When orthorhombic nickel(II) sulfate [Cmcm, no. 63] is calculated with PBEsol, the lattice constant a is 5.144 Å, the lattice constant b is 7.836 Å and the lattice constant c is 6.251 Å. In experiments on it, a = 5.155, b = 7.842, c = 6.338 Å (diffraction, on the paper's own axes). We ran PBE+D3 on AgNbO3 [Pbcm] and found that its lattice constant a is 5.578 Å, its lattice constant b is 5.648 Å and its lattice constant c is 15.584 Å. In the lab, it shows a = 5.546, b = 5.603, c = 15.636 Å (292 K, diffraction, on the paper's own axes). We ran vdW-DF2 on monoclinic Cl1 In1 S4 Sb2 [C2/m, no. 12] and found that its lattice constant a is 20.674 Å, its lattice constant b is 4.032 Å, its lattice constant c is 11.946 Å and its cell angle β is 117.82 degrees. As measured, it has a = 19.877, b = 3.852, c = 11.484 Å (293 K, X-ray diffraction, on the paper's own axes). When C15 GdRh2 is calculated with PBE+D3, the lattice constant a is 7.482 Å. Experiment gives it a = 7.47 Å (MgCu2 type, Rh-rich sample). When cubic Cu1 Y1 [Pm-3m, no. 221] is calculated with rev-vdW-DF2, the lattice constant a is 3.454 Å. In the lab, it shows a = 3.476 Å. We ran vdW-DF-cx on c-boron nitride and found that its lattice constant a is 3.620 Å. In experiments on it, a = 3.615 Å (zincblende, 298 K). When jadarite (NaLiHSiB3O8) is calculated with BLYP, the lattice constant a is 6.902 Å, the lattice constant b is 14.054 Å, the lattice constant c is 7.877 Å and the cell angle β is 124.53 degrees. When chalcopyrite silver gallium telluride is calculated with HSE06+D3, the lattice constant a is 6.270 Å and the lattice constant c is 11.907 Å. In experiments on it, a = 6.301, c = 11.96 Å (chalcopyrite, 298 K). When L12 LuPt3 is calculated with LAK, the lattice constant a is 4.115 Å. Measurements on LuPt3 (Pm-3m) find a = 4.027 Å (X-ray powder diffraction). We ran BLYP on tetragonal strontium dicarbide [I4/mmm, no. 139] and found that its lattice constant a is 4.194 Å and its lattice constant c is 6.846 Å. In experiments on it, a = 4.12, c = 6.72 Å (CaC2 type). We ran optB86b-vdW on monoclinic beryllium hexaaluminate [P21/c, no. 14] and found that its lattice constant a is 8.974 Å, its lattice constant b is 13.901 Å, its lattice constant c is 9.607 Å and its cell angle β is 90.03 degrees. We ran HSE06+D3 on orthorhombic Fe1 La4 Sb2 Se10 [Pbcm, no. 57] (remark: D3 may have made this false) and found that its lattice constant a is 15.391 Å, its lattice constant b is 7.803 Å and its lattice constant c is 13.785 Å. As measured, it has a = 15.596, b = 7.869, c = 13.96 Å (293 K, diffraction, on the paper's own axes). When hexagonal Al3 Pd2 Sm1 [P6/mmm, no. 191] is calculated with MS2, the lattice constant a is 5.381 Å and the lattice constant c is 4.206 Å. Experimentally, it has a = 5.397, c = 4.199 Å (single crystal, 20 K, single-crystal neutron diffraction). We ran SCAN on Th3P4-type La3Te4 and found that its lattice constant a is 9.692 Å. In the lab, it shows a = 9.621 Å (Th3P4 type). When zincospiroffite (Zn2Te3O8) is calculated with r2SCAN, the lattice constant a is 12.696 Å, the lattice constant b is 5.192 Å, the lattice constant c is 11.833 Å and the cell angle β is 99.71 degrees. Experiment gives it a = 12.673 Å (powder X-ray diffraction, on the paper's own axes). When tetragonal neodymium tetraboride [P4/mbm, no. 127] is calculated with r²SCAN+rVV10, the lattice constant a is 7.229 Å and the lattice constant c is 4.113 Å. As measured, it has a = 7.219, c = 4.102 Å (tetragonal). When orthorhombic Zn4Si2O7(OH)2·H2O [Imm2, no. 44] is calculated with BLYP, the lattice constant a is 8.606 Å, the lattice constant b is 10.911 Å and the lattice constant c is 5.231 Å. Experiment gives it a = 8.366, b = 10.714, c = 5.113 Å (70 K, diffraction, on the paper's own axes). We ran r2SCAN on TbVO4 [I41/amd] and found that its lattice constant a is 7.157 Å and its lattice constant c is 6.291 Å. In the lab, it shows a = 7.177, c = 6.326 Å (powder). When cubic magnesium germanide is calculated with r²SCAN+D4, the lattice constant a is 6.347 Å. In experiments on it, a = 6.381 Å (CaF2 type, powder X-ray diffraction). We ran r²SCAN0 on Li3N [P6/mmm] and found that its lattice constant a is 3.584 Å and its lattice constant c is 3.838 Å. In the lab, it shows a = 3.66, c = 3.89 Å (P6/mmm). When tetragonal Ag1 Te2 Tl1 [I-4m2, no. 119] is calculated with AM05, the lattice constant a is 3.473 Å and the lattice constant c is 18.772 Å. Experimentally, it has a = 3.92, c = 15.22 Å (298 K). We ran RPBE on monoclinic In2 Li2 Se6 Si1 [Cc, no. 9] and found that its lattice constant a is 13.097 Å, its lattice constant b is 7.714 Å, its lattice constant c is 13.041 Å and its cell angle β is 109.42 degrees. Experimentally, In2 Li2 Se6 Si1 (Cc) has a = 12.621, b = 7.379, c = 12.58 Å (single crystal, 296 K, single-crystal diffraction, on the paper's own axes). When C15 LaRh2 [Fd-3m] is calculated with PBE0, the lattice constant a is 7.621 Å. Experimentally, LaRh2 (Fd-3m) has a = 7.646 Å (C15, X-ray diffraction). When hexagonal Ge3 La5 [P63/mcm, no. 193] is calculated with r²SCAN+D3, the lattice constant a is 8.990 Å and the lattice constant c is 6.885 Å. In experiments on it, a = 8.96, c = 6.8 Å (hexagonal). We ran PBE+D3 on monoclinic aluminum molybdate (remark: D3 may have made this false) and found that its lattice constant a is 15.459 Å, its lattice constant b is 9.045 Å, its lattice constant c is 15.407 Å and its cell angle β is 109.27 degrees. When monoclinic antimony(V) oxide [C2/c, no. 15] is calculated with rev-vdW-DF2, the lattice constant a is 12.801 Å, the lattice constant b is 4.856 Å, the lattice constant c is 5.486 Å and the cell angle β is 103.71 degrees. Measurements on it find a = 12.65, b = 4.78, c = 5.42 Å (powder, X-ray diffraction, on the paper's own axes). When C11b Hf2Cu is calculated with MS2, the lattice constant a is 3.137 Å and the lattice constant c is 10.990 Å. Experiment gives Hf2Cu (I4/mmm) a = 3.164, c = 11.153 Å (C11b). We ran RPBE on YAB (yttrium aluminum borate) and found that its lattice constant a is 9.419 Å and its lattice constant c is 7.407 Å. Experimentally, it has a = 9.287, c = 7.243 Å (X-ray powder diffraction). We ran PBEsol on orthorhombic indium(I) iodide [Cmcm, no. 63] and found that its lattice constant a is 4.738 Å, its lattice constant b is 12.449 Å and its lattice constant c is 4.690 Å. In experiments on InI (Cmcm), a = 4.763, b = 12.781, c = 4.909 Å (diffraction, on the paper's own axes). When tetragonal CsAuBr3 perovskite [I4/mmm, no. 139] is calculated with BLYP, the lattice constant a is 8.262 Å and the lattice constant c is 12.267 Å. In experiments on CsAuBr3 (I4/mmm), a = 7.787 Å (tetragonal distorted perovskite, single crystal, 298 K, single-crystal X-ray diffraction). When alpha-germanium monotelluride [R3m, no. 160] is calculated with BEEF-vdW, the lattice constant a is 4.252 Å and the lattice constant c is 11.545 Å. Experiment gives GeTe (R3m) a = 4.164, c = 10.69 Å (rhombohedral, 298 K, hexagonal axes). We ran revPBE+D3 on defect chalcopyrite HgIn2Te4 [I-4, no. 82] and found that its lattice constant a is 6.204 Å and its lattice constant c is 12.351 Å. Experiment gives HgIn2Te4 (I-4) a = 6.186, c = 12.37 Å (defect chalcopyrite (uncertain), 298 K).